Q: What does DFT (r2SCAN) give for monoclinic rubidium thallium chromium oxide (RbTl3Cr2O8) [No. 11]?
A: The electronic part of the relative permittivity at the r²SCAN level is 4.28.

Q: What does DFT (r2SCAN) give for orthorhombic La-Pd-Cd compound LaPdCd2 [No. 63]?
A: The cell volume per atom is 23.2 Å3/atom.

Task: estimate the DFT (r2SCAN) result for monoclinic lithium bismuth oxide (Li11BiO7) [No. 15] (remark: or more).
Answer: electron effective mass in the heaviest direction 50 m_0 and maximum eigenvalue of the hole effective-mass tensor 50 m_0

Task: estimate the DFT (r2SCAN) result for monoclinic Al1 C2 Li1 N4 [No. 12].
Answer: ε(0) 9.4

Q: What does DFT (r2SCAN) give for WC-type zirconium monosulfide [No. 187]?
A: The density is 5.72 g cm⁻³, the E_hull (compound itself excluded from the hull) is -196 meV per atom, the atomization energy per atom is 6.18 eV/atom and the DOS at E_F is 0.07 per eV per atom.

Q: What does DFT (r2SCAN) give for tetragonal strontium ruthenium hydride (Sr2RuH5) [No. 107]?
A: The E_form is -0.58 eV/atom.

Task: estimate the r2SCAN, with a whole hole result for tetragonal palladium(II) oxychloride [No. 141] (element: O, hole: whole).
Answer: O K-edge E_0 (first inflection, FCH) 530.8 eV, O K-edge first-peak energy with a full core hole 531.2 eV, cross-section σ at the first oxygen K-edge NEXAFS peak with a full 1s hole 2.037 Mb and position of the most intense feature in the oxygen K-edge spectrum calculated with a full 1s hole 531.2 eV

Q: What does DFT (r2SCAN) give for SrMg2Ge2 [I4/mmm]?
A: The density is 4.00 g cm⁻³, the E_hull (compound itself excluded from the hull) is -9 meV per atom, the atomization energy per atom is 3.12 eV/atom and the DOS at E_F is 0.23 per eV per atom.

Task: estimate the DFT (r2SCAN) result for monoclinic Li1 S2 Sb1 [No. 12].
Answer: high-frequency dielectric constant ε_∞ 7.17

Q: What does hybrid DFT (HSE06) give for rhombohedral (C3H9S)2(B12H12) [No. 148]?
A: The calculated energy band gap is 6.18 eV.

Task: estimate the GW (G0W0@r2SCAN) result for tetragonal silver aluminium selenide [No. 115] (start: r²SCAN).
Answer: calculated energy band gap 2.18 eV
In experiments on AgAlSe2 (I-42d), the band gap is 2.7 eV (powder, diffuse reflectance).

Q: What does DFT (r2SCAN) give for SrPd2Tl2 [I4/mmm]?
A: The cell volume per atom is 25.2 Å3/atom.